Calculations on SRO (space group Pnma) (biaxially strained by -1.2% in the (100) plane) with r2SCAN meta-GGA yield an average volume per atom of 12.0 Å3/atom. As measured, unstrained SrRuO3 (Pnma) has a volume of 12.08 Å³/atom (diffraction).
Calculations on cubic tungsten(VI) oxide with GGA-PBE yield an average volume per atom of 14.1 Å3/atom. In the lab, WO3 (P21/c) shows a volume of 13.22 Å³/atom (diffraction).